Simulation summary

We ran anisotropic Eliashberg theory in r²SCAN on tetragonal MgNb6In2 (I4/mmm) (spin-orbit: if heavy) and found that its anisotropic Eliashberg T_c (r2SCAN, with any spin-orbit correction) is 5.2 K.
We ran r²SCAN+rVV10 on the (100) facet of orthorhombic CsSrAsSe4 (P212121) and found that its surface energy σ is 0.2 J m-2.
We ran r²SCAN+U on rhombohedral WO3 (tungsten trioxide) (R3) (remark: without LO-TO splitting) and found that its highest Γ-point phonon frequency is 1004 cm⁻¹.
We ran DFT-r2SCAN on orthorhombic ZrSn3O8 (Pmmm) (temperature: 300, grain: 1000) and found that its lattice contribution to the thermal conductivity at room temperature, maximized over direction (Boltzmann equation, r2SCAN functional) is 42.34 W m-1 K-1, its r2SCAN-BTE orientationally averaged lattice thermal conductivity at room temperature in the isotopically pure limit is 33.13 W m-1 K-1, its proportion of heat-carrying phonon scattering due to four-phonon interactions in an r2SCAN BTE calculation at room temperature is 4.0 %, its κ-weighted median phonon MFP (r2SCAN, BTE, 300 K) is 68.9 nm, its BTE-calculated LTC along the a axis at room temperature using r2SCAN is 27.20 W m-1 K-1 and its lattice thermal conductivity along the b axis at room temperature (BTE, r2SCAN) is 26.31 W m-1 K-1.
When PtS2 (P-3m1) is measured, the density is 7.66 g/cm³ (298 K). We ran DFT-HSE06 on cubic PtS2 (platinum disulfide) (Fd-3m) and found that its calculated smallest valence-to-conduction band separation at the same k-point is 2.22 eV, its density ρ is 6.93 g/cm³ and its energy above the lowest-energy combination of other phases is 8 meV per atom.
When the (0001) facet of γ-gallium selenide is calculated with r²SCAN+rVV10, the surface energy σ is 0.1 J m-2.
When monoclinic CrSiP2ON5 (Cm) is calculated with DFT-r2SCAN, the magnetization M is 0.0 μB/atom.
We ran DFT-r2SCAN on monoclinic Ho6ReO12 (P21/c) (remark: 4f moments left out; the magnetic order is undecided) and found that its largest local moment is 0.39 μB, its saturation magnetization is 0.05 T and its energy of the lowest non-ferromagnetic order relative to the ferromagnetic state is 0.0 meV per magnetic atom.
We ran Boltzmann transport at a constant relaxation time (r²SCAN's bands fitted to HSE06's, with spin-orbit coupling) on hexagonal As2S3 (arsenic trisulfide) (P63) (temperature: 600, bands: hse06, doping: 21) and found that its Seebeck coefficient at 600 K and an electron concentration of 10²¹ cm⁻³ in the constant relaxation time approximation is -167 μV/K, its m*_cond (n-type, n = 10²¹ cm⁻³, T = 600 K) is 1.13 m_0, its N_v*K* (n-type, n = 10²¹ cm⁻³, T = 600 K) is 5.6, its power factor S²σ at optimal electron doping at 600 K for a relaxation time of 10 fs is 69.0 μW/(cm K²), its peak thermoelectric power factor (PF) for electrons along the most favorable axis at 600 K with a constant relaxation time of 10 fs is 102.1 μW/(cm K²) and its thermoelectric power factor (PF) anisotropy ratio, best/worst axis, with electron doping optimized for the best axis (T = 600 K) is 1.9.
We ran r²SCAN+rVV10 on chalcopyrite MgSnP2 and found that its bulk modulus K is 64 GPa.
Measurements on Fe3Sn (P63/mmc) find an ordered moment of 2.2 μB (for Fe, saturation magnetisation) and a saturation magnetisation of 1.48 T (300 K). We ran DFT-r2SCAN on cubic Fe3Sn (Pm-3m) and found that its largest local moment is 2.81 μB, its saturation magnetization is 1.65 T and its magnitude of the spin polarisation P at the Fermi energy is 14 %.
When tetragonal Pd5SnGe2 (I4/mcm) (wavelength: 1240, thickness: 10) is calculated with r²SCAN, from the optical spectrum, the Drude plasma frequency is 4.31 eV.